DFT results

* Mg1 O7 P2 Sr1 (#4): r2SCAN+rVV10 theoretical lowest direct bandgap 5.91 eV
* F1 Np1 O3 (#71), (0 0 1) slab: r2SCAN+rVV10 ionization potential (semilocal DFT) 8.51 eV, semilocal electron affinity χ = E_vac − EC 7.23 eV
* Ag2 O5 Si2 (#7): DFT-r2SCAN E_form -2.03 eV per atom
* β-USi2 (P6/mmm), (11-20) surface: DFT-PBE surface energy σ 1.28 J m⁻²
* four-coordinate vacancy next to Al in the HfO2 layer of a HfO2 (3 nm)/SiO2 (1.6 nm) stack with an interface dipole of +0.4 V: HSE06 trap levels in a multiphonon trap-assisted tunnelling and Tsu-Esaki device model log₁₀[Jg/(A/cm²)] -4.96
* Co1 Mg2 Ni2 Si1 (#12): DFT-r2SCAN D_calc 5.37 g/cm^3, cohesive energy 4.03 eV per atom, N(EF) 0.304 per eV per atom
* Cl5 Sn2 Tl1 (#140), indium substituting for tin: r2SCAN+rVV10, against HSE06's band edges donor transition level below the conduction band minimum 2.00 eV, acceptor ionization energy 1.76 eV, depth of the defect's deepest level from the nearer band edge 1.76 eV
* Cl3 Mo1 Nb1 O4 (#1): r2SCAN+D4 E_form -2.00 eV per atom
* Se4 Si1 Sr2 (#4): r2SCAN+rVV10 (remark: without LO-TO splitting) highest phonon wavenumber at q = 0 (without LO–TO splitting) 440 1/cm
* MgAl2GeAs4 (I-4): DFT-r2SCAN E_form -0.46 eV per atom
* Au1 I1 Te2 (#14): r2SCAN+rVV10 net spin moment 0.00 μ_B/atom
* Ba2Pd2H (Amm2), (111) surface: DFT-r2SCAN surface energy σ 0.33 J m⁻²
* Cl3 Hg3 P1 (#164): DFT-r2SCAN net spin moment 0.00 μ_B/atom
* rocksalt LaS: DFT-PBE E_form -2.17 eV per atom; vs experiment: formation enthalpy -455 kJ/mol (298 K, thermochemical tables)
* Na3Sc2(PO4)3 (R32): DFT-r2SCAN E_form -2.82 eV per atom
* Bi2 La1 (#58), NSP calculation: DFT-r2SCAN cell volume per atom 32.7 Å³ per atom
* Ti2InN MAX phase: r2SCAN+rVV10 E_form -1.26 eV per atom
* Se dopant in Al24Ga16In8N48 under an applied strain of −1%: HSE (32% exact exchange) formation energy ΔEf from strain-free parent binaries 94 meV per cation
* delafossite AgInO2 (R-3m): DFT-HSE06 theoretical lowest direct bandgap 2.47 eV; vs experiment: smallest direct gap 3.0 eV (3-layer polytype, powder, diffuse reflectance)
* In3 Pd2 Sn1 (#12): DFT-r2SCAN theoretical band gap 0.00 eV
* Hf1 Os1 Si1 (#189): DFT-r2SCAN cell volume per atom 15.6 Å³ per atom
* Cl1 La1 Te1 (#129): r2SCAN+rVV10 cell volume per atom 28.4 Å³ per atom
* Ba3 Ca1 O20 Pd4 Tb8 (#79): DFT-HSE06 cell volume per atom 13.8 Å³ per atom
* 650 °C-grown Si with 10^19.8/cm³ Ga doping: r2SCAN log₁₀ of the free-hole density nh in cm⁻³ 19.80, thermodynamic supersaturation 0.0990 eV
* NbN on nitride planes Al·Al·Al·Al·Ga·Al·Al·Ga·Al·Al on GaN at −2.4% strain, In in channel plane 2: DFT-PBEsol (remark: planes in order from the GaN) sheet density 16.6 10¹²/cm², mean barrier height ⟨ΦB⟩ 1.57 eV, smallest buckling of any nitride plane 0.60 Å, depth of the 2DEG 3.63 Å, subband spacing 1.06 eV
* N1 Ni3 (#182): DFT-r2SCAN E_form 0.03 eV per atom
* Al1 Ga1 O5 Si1 (#2): DFT-r2SCAN self-trapping energy of the hole polaron 0.87 eV, self-trapped hole level depth 2.30 eV
* C1 Ti3 Zn1 (#221): DFT-r2SCAN cell volume per atom 14.3 Å³ per atom
* AuBe55 (P-6): DFT-r2SCAN cell volume per atom 8.2 Å³ per atom
* B4 Mn1 Mo2 (#71): DFT-r2SCAN largest atomic magnetic moment 3.22 μB, μ0M 0.00 T, absolute spin polarisation at the Fermi level 0.0 %, E(lowest non-FM order) − E(FM) -99 meV per magnetic atom
* Σ5(310) grain boundary in copper with co-segregated boron and titanium: DFT-PBE ideal work of adhesion 3.21 J m⁻², E_seg -1.26 eV per solute, embrittlement energy -0.538 eV per solute, segregation energy ΔE_seg for the least favourably bound solute atom -1.19 eV
* Cl1 I1 N2 U2 (#99): r2SCAN+rVV10 (remark: the magnetic order is undecided) largest atomic magnetic moment 1.75 μB, μ0M 0.37 T, absolute spin polarisation at the Fermi level 100 %, E(lowest non-FM order) − E(FM) 1 meV per magnetic atom